Calculated properties

Within DFT-PBEsol, rutile-type ZrO2 is found to have a bulk modulus of 211 GPa. Measurements on ZrO2 (phase not stated) find a bulk modulus of 212 GPa.

Within hybrid DFT (HSE06), monoclinic H2CdO2 (+1% isotropic strain within the (001) plane) is found to have a computed energy gap of 3.4 eV. In experiments on H2CdO2 (P-3m1), the band gap is 4.45 eV (nanostructure, 40 nm, optical absorption).

Within hybrid DFT (HSE06), SrPt2In2 (space group I4/mmm) is found to have a volume per atom of 23 A^3/atom.

BaPbWO6 (space group P312) was studied in DFT (r2SCAN), where its lowest zone-center optical phonon frequency (negative if imaginary) equals 28.64 1/cm, its direction-averaged optical dielectric constant equals 4.522 and its directionally averaged long-wavelength refractive index equals 2.127.

GaAl3S2Te4 (space group P1) was studied in DFT (r2SCAN), where its electron effective mass equals 0.38 m₀.

Within MS-PBEl, CoVSb (space group F-43m) (at 2.5 gigapascals) is found to have a magnetic moment per atom of 0.3 μB per atom. In experiments on CoVSb (C1b, F-43m) at ambient pressure, the saturation moment per atom is 0.06 μB (annealed at 850 C, weak itinerant ferromagnet, static magnetization).

Within DFT-PBEsol, GeSiO4 (space group C2221) is found to have a volume per atom of 15 A^3/atom.

Within AM05, Cu2Ti2Si2AsP (space group P4mm) is found to have a formation energy from the elements of -0.6 eV per atom.

Within optB88-vdW, zircon-type LuPO4 is found to have a computed energy gap of 5.9 eV. Experimentally, LuPO4 (I41/amd) has an optical gap of 8.6 eV (host exciton creation energy).

AlAg (space group Cmcm) (lattice parameters set to AgSn values) was studied in DFT (LDA), where its near-Fermi-level density of states (DOS, window half-width ≈ 0.2 eV) equals 0.383 states/eV per atom and its average electron speed at the Fermi level equals 9.513 10⁵ m/s.

Within DFT (r2SCAN), CuSiBiS (space group R3m) is found to have an electron effective mass of 0.20 m₀.

Hg3ZnS4 (space group Amm2) was studied in HISS, where its computed energy gap equals 1.5 eV.

Within DFT (r2SCAN), RbKAuBi (space group P21/m) is found to have an electron effective mass of 0.49 m₀.

GdPt5Al2 (space group I4/mmm) was studied in HSEsol, where its near-Fermi-level density of states (DOS, window half-width ≈ 0.2 eV) equals 0.174 states/eV per atom, its spin polarisation in the vicinity of the Fermi level equals -5.77 % and its largest atomic spin magnetic moment equals 7.050 μ_B.

Within MACE-MPA-0 (machine-learned potential), La3Si2N3O4 (space group I-4m2) is found to have an arithmetic mean of the Voigt and Reuss shear moduli of 100.3 GPa, a Hill-averaged Young's modulus of 252.8 GPa, a c11 of 271.2 GPa, a c12 of 153.8 GPa, a c13 of 125.0 GPa and a c33 of 241.7 GPa.

Within PET-OMat-S (machine-learned potential), PbCa3Se4 (space group Pmmm) is found to have a formation energy from the elements of -1.6 eV per atom.